Calculated properties

NaBC (P-6m2) by LDA => lowest optical-branch frequency at the BZ center (negative for an imaginary mode) 235.6 cm-1
Rb2AgAlI6 (Fm-3m) by rSCAN (remark: doubtful: it includes the strain energy of another functional's geometry) => ΔH_f -1.13 eV per atom
BaSiSe3 (C2/m) by HSE06 => computed band-gap energy 3.15 eV
F (P21/c) by rVV10 (remark: without LO-TO splitting) => ω_max(Γ) 902 cm-1
KRhS2 (P-3m1) by PET-OMat-S (machine-learned potential) => C44 28.64 GPa, ν_VRH 0.267, v_L (polycrystal) 5.239 km/s, polycrystalline transverse sound velocity 2.953 km/s, Θ_D (elastic) 356.6 K
InGa2P3 (P3m1), +0.8% biaxial strain in the (0001) plane by LDA => mean atomic volume 21.8 Å^3/atom
Cs3SO4H (P-43m) by SevenNet-0 (machine-learned potential) => v_L (polycrystal) 2.876 km/s, polycrystalline transverse sound velocity 1.548 km/s, Θ_D (elastic) 175.8 K
GaAsO4 (I-4) by PET-OMat-S (machine-learned potential) => mean atomic volume 17.0 Å^3/atom; vs experiment: GaAsO4 (P3121): volume = 13.63 Å³/atom (293 K, diffraction)
MgCdZn3Te5 (R3m) by BLYP => mean atomic volume 34.2 Å^3/atom
BaEu3Zn2 (P4mm) by HISS => computed band-gap energy 0.00 eV
InGaPAs (Pmm2), -3.6% uniaxial strain along [001], other dimensions held by GLLB-SC => computed minimum direct energy gap 1.149 eV
Cs5AgO2Te (P4/mmm) by r²SCAN => conduction-band effective mass 0.58 m₀
La2PdGa (Amm2) by PBEsol => lowest optical-branch frequency at the BZ center (negative for an imaginary mode) 52.03 cm-1
SrCaWMoO8 (I-4) by HSE06+BSE => binding energy of the first direct exciton 1.867 eV, photon energy of the first optically allowed exciton resonance 3.957 eV, index of refraction n at a wavelength of 589 nm accounting for electron-hole attraction 2.015
BaIrPdO6 (P312), -1.6% biaxial strain in the (0001) plane by HSE06 => largest on-site spin moment 1.325 μB, E_strain 5.362 meV/atom, mean in-plane stress σ_∥ (positive = tensile) -3.597 GPa
Sr2Au4ZnGaIn2 (C222) by HSE06 => mean atomic volume 23.6 Å^3/atom
TaNbWRu3 (Pm) by WC (remark: doubtful: it includes the strain energy of another functional's geometry) => ΔH_f -0.17 eV per atom
Mn2AlB2 MAB phase (Cmmm), +1% biaxial strain in the (001) plane by LDA => electronic density of states near the Fermi level (within about 0.2 eV) 0.641 states/eV per atom, spin polarisation near the Fermi level 16.54 %, largest on-site spin moment 0.362 μB; vs experiment: unstrained Mn2AlB2 (Cmmm): ordered moment = 0.71 μB (for Mn, at 1.6 K, by neutron diffraction)
CaHfIr (P4/nmm) by rSCAN => electronic density of states near the Fermi level (within about 0.2 eV) 1.022 states/eV per atom
Zr3PdAu5Al3 (Imm2) by HSEsol+SOC => mean atomic volume 17.3 Å^3/atom
Mg2CdZn3Se6 (P3m1), on the lattice of Mg2CdZn3S6 by r²SCAN => avg. NN distance r_NN 2.391 angstrom, avg. NN distance at the Se site (4 neighbors) 2.412 angstrom
W6PbGe2P3 (Cmm2) by r²SCAN => ΔH_f 0.14 eV per atom
Cd4SnSe5 (I4/mmm), +2% uniaxial strain along [110] by HSE06 => computed band-gap energy 0.00 eV
Ag2CdHfSe2Te2 (Fmm2) by r²SCAN+rVV10 (remark: doubtful) => conduction-band effective mass 0.71 m₀
NbV2 (Fd-3m) by HSE06 (remark: without LO-TO splitting) => ω_max(Γ) 308 cm-1
Sr2CuO3 (Immm), +2% uniaxial strain along [001] by HSE06 => lowest optical-branch frequency at the BZ center (negative for an imaginary mode) 113.3 cm-1
MgHf2Sn (P4/mmm) by WC => electronic density of states near the Fermi level (within about 0.2 eV) 0.780 states/eV per atom, average band velocity magnitude at E_F 4.358 10⁵ m/s
Ca2TaN3 (C2/c) by PET-OMat-S+D3(BJ) (machine-learned potential) => bulk modulus B 126 GPa
InGeS3 (P-31m) by rVV10 => computed minimum direct energy gap 1.227 eV
xenotime-type GdAsO4, +3.38% shear strain between [110] and [001] by SOGGA11 => net spin moment 1.17 Bohr magnetons per atom
MgVFe4 (F-43m), on the lattice of MgTiFe4 by r²SCAN (remark: doubtful) => electronic density of states near the Fermi level (within about 0.2 eV) 0.348 states/eV per atom, spin polarisation near the Fermi level -3.58 %, largest on-site spin moment 2.676 μB
GaGeO3 (P-31m) by r²SCAN => mean atomic volume 12.6 Å^3/atom